Ni2PdPtSi4 [Pm]; DFT-PBE; density of electronic states g(E) within roughly 0.4 eV on either side of the Fermi level: 0.304 states/eV per atom
Rh2O3(II)-type In2O3, (0 1 0) slab, 11.2-Å-thick slab; MACE-MPA-0 (machine-learned potential); surface energy σ: 1.3 J/m^2
Bi2K [Fd-3m]; DFT-r2SCAN (remark: doubtful: the k-mesh, or the interpolation on it, may be too coarse); density of electronic states g(E) within roughly 0.4 eV on either side of the Fermi level: 0.310 states/eV per atom
O2Si [P1], point defect P_O (site 6 of 8), 1 in every 16 substituted; SevenNet-l3i5 (machine-learned potential); energy of substitution: 5.5 eV
AlCuPt2 [P4/mmm], point defect Al_Cu^×, 32-atom simulation cell; DFT-PBE; average outward relaxation of the first-neighbor shell around the defect: 0.007 Å; max. displacement of host atoms: 0.093 Å
SrCaPb2Ti4O12 [I4/mmm]; DFT-r2SCAN (remark: doubtful: the cell and its end members may not have kept one structure); ΔE_mix vs. P4/mmm SrPbTi2O6 and P4/mmm CaPbTi2O6: 0.772 meV atom⁻¹
MgS2 [R-3m], (11-20) slab, 15.9-Å-thick slab; DFT-PBE; CBM depth below vacuum: 4.2 eV
ordered Cd0.8Hg0.2Te [R3m], (11-20) slab, 6.9-Å-thick slab; DFT-PBEsol; VBM depth below vacuum: 5.2 eV
Ta5NbN6 [P-62m], (10-10) surface, 4.5 Å film; DFT-PBEsol; ⟨dNN⟩: 2.003 Å; film thickness (nucleus to nucleus): 3.429 Å; shortest nearest-neighbor distance: 1.989 Å
CaGaGeH [P3m1], (11-20) surface, 8.3 Å film; revPBE (remark: doubtful: it includes the strain energy of another functional's geometry); surface energy σ: 0.6 J/m^2
ordered InAs0.6Sb0.4 [Imm2], (1 0 0) slab, 6.8-Å-thick slab; MACE-MPA-0 (machine-learned potential); surface energy σ: 0.4 J/m^2
ordered MoSe1.5Te0.5 [P3m1]; HSE06@PBE; calculated maximum gap around the Fermi energy: 1.047 eV; calculated E_LUMO − E_HOMO: 1.047 eV [experiment: MoSe1.5Te0.5 (alloy, P63/mmc): optical gap 1.42 eV (1 layer, photoluminescence peak)]
S3Sb2 [Pnma], nanosheet, number of layers: 3; PBE+D3(BJ); CBM depth below vacuum: 4.2 eV
B2Co2FeNi [Fmm2], (1 1 0) slab, 7.2-Å-thick slab; DFT-PBEsol; surface energy σ: 2.8 J/m^2
O6Sr2TiZr [I4/m]; DFT-PBE; static dielectric constant: 112
Al4TaTi [Amm2], (0 1 0) slab, 5.8-Å-thick slab; optB88-vdW (remark: doubtful: it includes the strain energy of another functional's geometry); surface energy σ: 1.8 J/m^2